DFT-PBEsol gives Cs2TeBr4I2 [I4/mmm] a formation energy of -1.18 eV per atom.
r2SCAN+rVV10 gives Ti3MoSi2 [P4/mmm] (remark: doubtful: it includes the strain energy of another functional's geometry) a formation energy of -0.48 eV per atom.
PET-OMat-S (machine-learned potential) gives Li2LaScTe4 [P2/m] a formation energy of -1.26 eV per atom.
MACE-MPA-0 (machine-learned potential) predicts that In2AlN2Sb [P3m1] has a formation energy of -0.17 eV per atom.
SCAN gives Nb4S3Se2Te3 [P3m1] (remark: doubtful: it includes the strain energy of another functional's geometry) a formation energy of -0.82 eV per atom.
DFT (LDA) gives La2AsTe [P4/mmm] a formation energy of -1.58 eV per atom.
r2SCAN+rVV10 gives Ga2Se2Te [R3m] a formation energy of -0.40 eV per atom.
hybrid DFT (HSE06) gives GePbCSn [P-4m2] a formation energy of 0.84 eV per atom.
DFT (r2SCAN) predicts that MgZnGa [I4mm] has a formation energy of 0.00 eV per atom.
DFT (LDA) predicts that Al2TaNbS8 [Immm] has a formation energy of -1.02 eV per atom.
DFT-PBEsol gives VSiC2 [Pmn21] a formation energy of 0.11 eV per atom.
DFT-PBEsol gives Ga4Al3N5P2 [Cm] a formation energy of -0.59 eV per atom.
DFT-PBEsol predicts that TiV2C2 [Immm] has a formation energy of -0.71 eV per atom.
DFT-PBEsol predicts that Fr2NaAlF6 [Fm-3m] has a formation energy of -3.13 eV per atom.
DFT (r2SCAN) gives Ba2InO4 [I4/mmm] a formation energy of -2.26 eV per atom.
HSE06+D3(BJ) gives NbZrS2Te2 [Cm] a formation energy of -1.11 eV per atom.
MACE-MPA-0 (machine-learned potential) gives HfZrTa2Ge2 [I4mm] a formation energy of -0.59 eV per atom.
DFT (r2SCAN) gives Y2TiMoO8 [I-4] a formation energy of -3.27 eV per atom.
DFT (LDA) predicts that MgCu2GeTe4 [I-42m] has a formation energy of -0.23 eV per atom.
As measured, MgB2 (P6/mmm) has a formation enthalpy of -55.66 kJ/mol (calorimetry). hybrid DFT (HSE06) predicts that AlB2-type MgB2 (remark: doubtful: it includes the strain energy of another functional's geometry) has a formation energy of -0.12 eV per atom.
DFT (LDA) predicts that Rb3Br2Cl [Cmcm] (remark: doubtful: it includes the strain energy of another functional's geometry) has a formation energy of -1.99 eV per atom.
DFT (r2SCAN) gives In2CH2 [P-3m1] a formation energy of 0.60 eV per atom.
hybrid DFT (HSE06) predicts that Ba2CaSrNb2O9 [P-3m1] has a formation energy of -2.93 eV per atom.
DFT-PBEsol predicts that BeCd3Te3Se [R3m] has a formation energy of -0.40 eV per atom.
DFT-PBEsol predicts that SnGe2O6 [P-31m] has a formation energy of -1.72 eV per atom.
r2SCAN+rVV10 predicts that Ba2LiAgP2 [C2/m] has a formation energy of -1.01 eV per atom.
r2SCAN+D3(BJ) predicts that SiGe3N4O2 [P1] (remark: doubtful: it includes the strain energy of another functional's geometry) has a formation energy of -0.98 eV per atom.
DFT-PBEsol gives Mg3BN3 [P4/mmm] a formation energy of -0.90 eV per atom.
PET-MAD-S 1.6 (machine-learned potential) predicts that SrCaI4 [Cmmm] has a formation energy of -2.04 eV per atom.
N12 gives K4PdPtS4 [Cm] a formation energy of -0.81 eV per atom.
DFT (LDA) predicts that TaRh2Zn [I4/mmm] (remark: doubtful: it includes the strain energy of another functional's geometry) has a formation energy of -0.59 eV per atom.
BEEF-vdW gives Mo3N [P6322] a formation energy of -0.15 eV per atom.